DFT results

PbLa₂ZrO₆ (lead lanthanum zirconium oxide) in I4̄2m by PBEsol → energy of formation -2.59 eV/atom
RuIr₃Si₈ (ruthenium iridium silicide) in C2/m by PBEsol → energy of formation -0.50 eV/atom
ZrW₂TaSi₄ (zirconium tungsten tantalum silicide) in Pm by PBEsol → energy of formation -0.35 eV/atom
Ge₂Bi₂Te₅ in Cm by PET-MAD-S 1.6 (machine-learned potential) → energy of formation -0.11 eV/atom; vs experiment: Ge2Bi2Te5 (P-3m1): formation enthalpy = -210 kJ/mol, or -0.2418 eV/atom (powder, 298 K, EMF of concentration cells)